[r2SCAN+rVV10] orthorhombic CsO4I in Pnma: cell volume per atom = 20.1 A^3/atom [experiment: volume 21.20 Å³/atom (diffraction)]